DFT (LDA) predicts that orthorhombic TiSnMg₂O₆ [Pmm2, #25] has a volume per atom of 12.5 Å³ per atom.
PET-OMAD-S (machine-learned potential) predicts that Ge3Si [P-6m2] (+2% uniaxial strain along [0001]) has a volume per atom of 22.3 Å³ per atom.
SCAN gives cubic Fe (iron) [Fm3̄m, #225] (remark: doubtful) a volume per atom of 12.1 Å³ per atom. In experiments on Fe (Fm-3m), the volume is 11.58 Å³/atom (diffraction).
DFT (PBEsol) gives tetragonal perovskite lead titanium oxide (remark: doubtful: it relaxed to a cell whose proportions differ from the given one's by over 8%) a volume per atom of 12.7 Å³ per atom. As measured, it has a volume of 12.63 Å³/atom (diffraction).
MACE-MPA-0 (machine-learned potential) predicts that tetragonal Ti₂YCsO₆ [P4/mmm, #123] (under an applied pressure of 10 GPa) has a volume per atom of 11.8 Å³ per atom.
SevenNet-0 (machine-learned potential) gives hexagonal HgCuNa [P6̄m2, #187] a volume per atom of 21.4 Å³ per atom.
rev-vdW-DF2 predicts that Al [Im-3m] has a volume per atom of 17.0 Å³ per atom. As measured, Al (Fm-3m) has a volume of 16.60 Å³/atom (diffraction).
DFT (PBEsol) predicts that monoclinic PtCoTi₂Si₂ [P2₁/m, #11] has a volume per atom of 13.6 Å³ per atom.
DFT (PBE) predicts that tetragonal V₂Se₈I [I422, #97] (under uniaxial strain of -0.75% in the [110] direction) has a volume per atom of 27.1 Å³ per atom.
DFT (LDA) gives cubic InAgAuPd [F4̄3m, #216] (+0.75% equibiaxial strain in (111)) a volume per atom of 16.7 Å³ per atom.
DFT (PBEsol) gives monoclinic SnPbSTe [P2₁/m, #11] a volume per atom of 28.1 Å³ per atom.
PET-MAD-S 1.6 (machine-learned potential) gives trigonal Zn₃HgMg₂Te₆ [P3m1, #156] a volume per atom of 31.3 Å³ per atom.
DFT (PBE) gives tetragonal GePbCSn [P4̄m2, #115] a volume per atom of 24.2 Å³ per atom.
PET-OMat-S (machine-learned potential) gives tetragonal ordered CdS₀.₆Se₀.₄ [I4̄m2, #119] a volume per atom of 27.6 Å³ per atom.
DFT (PBE) gives cubic KCsTeCl₆ [F4̄3m, #216] a volume per atom of 32.7 Å³ per atom.
DFT (PBEsol) predicts that tetragonal Ru₂CeSi₂ [I4/mmm, #139] (under uniaxial strain of -2% in the [100] direction) has a volume per atom of 16.5 Å³ per atom. When unstrained Ru2CeSi2 (I4/mmm) is measured, the volume is 17.15 Å³/atom (diffraction).
MACE-MPA-0 (machine-learned potential) predicts that monoclinic Ta₂AlLaO₈ [C2, #5] (+1% equibiaxial strain in (100)) has a volume per atom of 13.8 Å³ per atom.
SevenNet-l3i5 (machine-learned potential) predicts that KMgH3 [Pm-3m] (+0.75% biaxial strain in the (001) plane) has a volume per atom of 13.2 Å³ per atom. Experimentally, unstrained KMgH3 (Pm-3m) has a volume of 13.04 Å³/atom (diffraction).
PET-OMAD-S (machine-learned potential) predicts that monoclinic ZrGe₃Si₂N₈ [C2, #5] has a volume per atom of 11.2 Å³ per atom.
DFT (PBE) predicts that orthorhombic Ti₂CN [Imm2, #44] has a volume per atom of 10.3 Å³ per atom.
r²SCAN+D3(BJ) gives tetragonal Au₅HCl₄ [I4/mmm, #139] a volume per atom of 23.6 Å³ per atom.
DFT (PBE) predicts that cubic MoNb [Pm3̄m, #221] has a volume per atom of 16.8 Å³ per atom.
DFT (PBE) predicts that orthorhombic Ta₃Zr₂HfN₆ [Pmm2, #25] has a volume per atom of 11.3 Å³ per atom.
vdW-DF-C09 predicts that orthorhombic ordered NbAs₀.₅P₀.₅ [Imm2, #44] has a volume per atom of 16.6 Å³ per atom.
PET-MAD-S 1.6 (machine-learned potential) gives thortveitite-type cadmium pyroarsenate a volume per atom of 13.7 Å³ per atom. In the lab, it shows a volume of 13.55 Å³/atom (293 K, diffraction).
MACE-MPA-0 (machine-learned potential) gives tetragonal Pd₂Co₂Fe [I4/mmm, #139] a volume per atom of 13.2 Å³ per atom.
SevenNet-l3i5 (machine-learned potential) gives tetragonal AlScLa₂O₆ [P4/mmm, #123] (under an applied pressure of 10 GPa) a volume per atom of 11.6 Å³ per atom.
DFT (r2SCAN) gives tetragonal Hf₄N₃ [I4/mmm, #139] a volume per atom of 13.2 Å³ per atom.
DFT (LDA) predicts that Pd (palladium) (-1% equibiaxial strain in (001)) has a volume per atom of 14.1 Å³ per atom. In experiments on unstrained Pd (Fm-3m), the volume is 14.75 Å³/atom (diffraction).
DFT (PBEsol) predicts that orthorhombic B₄N₃As [Pmm2, #25] (+0.5% equibiaxial strain in (100)) has a volume per atom of 7.6 Å³ per atom.
SevenNet-0 (machine-learned potential) gives monoclinic AlZnEuP₂ [P2₁/m, #11] (under uniaxial strain of +1.5% in the [010] direction) a volume per atom of 20.3 Å³ per atom.
DFT (PBE) gives zinc-blende cadmium selenide a volume per atom of 29.6 Å³ per atom. Measurements on CdSe (P63mc) find a volume of 28.05 Å³/atom (diffraction).